r²SCAN+rVV10 run on Pb21RhV6O56P7 [R3, no. 146] finished: ΔHf = -2.01 eV/atom
r2SCAN run on MgHfAs2 [P-3m1] finished: mass density = 7.13 g/cm³, atomisation energy per atom = 4.44 eV/atom, density of states at the Fermi level = 0.181 per eV per atom
r²SCAN+U+rVV10 run on V2OF8 [C2/c, no. 15] finished: atomic volume = 11.7 Å3/atom
HSE06 with spin-orbit coupling run on TlBiS2 (thallium bismuth sulfide) [R-3m, no. 166] finished: theoretical band gap Eg = 0.37 eV [lab value: band gap 0.4 eV]
HSE06 run on Ga3Sc6Au2AgO15 [P-6m2, no. 187] finished: theoretical band gap Eg = 2.68 eV
r2SCAN run on Ir8O [R-3m, no. 166] finished: bulk modulus B = 286 GPa
r2SCAN run on Al2BaC2 [I4/mcm, no. 140] finished: bulk modulus B = 69 GPa
r2SCAN run on La2Zr2O5SeS [Cmcm] finished: ΔHf = -3.37 eV/atom
r2SCAN run on NaSi2N3 [Cmc21] finished: bulk modulus B = 200 GPa
r2SCAN run on In2Au5AgPd10Ti2 [C2/m, no. 12] finished: net spin moment = 0.00 μ_B/atom
HSE06 run on HfMgAc2Te6 [P21/c, no. 14] finished: theoretical Eg^dir = 1.58 eV
HSE06 run on NiGeO3 [R-3] finished: theoretical Eg^dir = 4.85 eV
r2SCAN run on Sn3TiZrY3 [P-6c2, no. 188] finished: theoretical band gap Eg = 0.00 eV
RPBE run on (0001) Ag4Pt5B surface [P31m, no. 157], slab: large finished: RPBE ΔE_ads(*C) = 3.14 eV, adsorption energy of CH3 calculated with the RPBE functional = 1.08 eV, RPBE adsorption energy of C relative to that of CH3 = 2.06 eV
r2SCAN run on (0001) HgVTaC surface [P-3m1, no. 164] finished: workfunction = 4.55 eV
r2SCAN run on Ga4ZnCaO8 [F-43m, no. 216] finished: ΔHf = -2.16 eV/atom
r²SCAN+rVV10 run on HgMgTe2 [R-3m, no. 166] finished: ΔHf = -0.46 eV/atom
HSE06 run on TiO2 (titanium dioxide) [C2/m, no. 12] finished: theoretical band gap Eg = 3.81 eV [lab value: TiO2 (anatase, I41/amd): band gap 3.2 eV (bulk value)]
r2SCAN run on SnHf3NaB5 [P-3m1, no. 164] finished: mass density = 9.07 g/cm³, formation energy ΔEcp relative to the most competing phases = 56 meV atom⁻¹, atomisation energy per atom = 6.27 eV/atom, density of states at the Fermi level = 0.14 per eV per atom
r²SCAN+D4 run on H2BPO5 [P1, no. 1] finished: bulk modulus B = 35 GPa
r2SCAN run on CuRbS2 [Cmcm, no. 63] finished: mass density = 2.76 g/cm³, formation energy ΔEcp relative to the most competing phases = 63 meV atom⁻¹, atomisation energy per atom = 3.32 eV/atom
r2SCAN run on (2 1 0) Sn2Pd2Ir2Hf4SbAs surface [C2, no. 5] (remark: may be polar) finished: surface energy σ = 1.83 J/m²
the study of a defect (r²SCAN+rVV10, along one configuration coordinate) run on Al16P8I13Br11 [P1, no. 1], Te incorporated on the I sublattice finished: total Huang-Rhys (HR) factor of the defect centre = 9.3, acceptor-related photoluminescence bandwidth (room temperature) = 0.33 eV
the study of a defect (r²SCAN, against HSE06's band edges) run on BeCu2SiTe4 [I-4, no. 82], H interstitial finished: E_form (mid-gap Fermi level, growth conditions favoring the defect) = 1.67 eV
r2SCAN run on BePt6Fe2 [Fm-3m, no. 225] finished: atomic volume = 14.4 Å3/atom
r2SCAN run on LiSbTeO6 [P-31c, no. 163] finished: atomic volume = 12.2 Å3/atom
the study of doping limits (r²SCAN, against HSE06's band edges) run on ZnBeP4 [P21/c, no. 14] finished: E_pin(p-type) − E_VBM = -0.49 eV, EC − EF at the n-type doping limit = -0.62 eV
r²SCAN+U run on hexagonal yttrium orthoferrite [P63cm, no. 185] finished: atomic volume = 12.5 Å3/atom [lab value: YFeO3 (Pnma): volume 11.19 Å³/atom (diffraction)]
RPBE run on Sc4Ir3Sn [P4/mmm], (112) surface finished: RPBE ΔE_ads(*N) = -0.71 eV
r²SCAN+rVV10 run on KSb [P21/c] finished: net spin moment = 0.00 μ_B/atom
r2SCAN run on antifluorite magnesium germanide finished: bulk modulus B = 56 GPa [lab value: bulk modulus 54.6 GPa (Voigt average from measured stiffnesses)]
r²SCAN+rVV10 run on Pb2SF2 [I4/mmm, no. 139] finished: mass density = 8.34 g/cm³, atomisation energy per atom = 3.95 eV/atom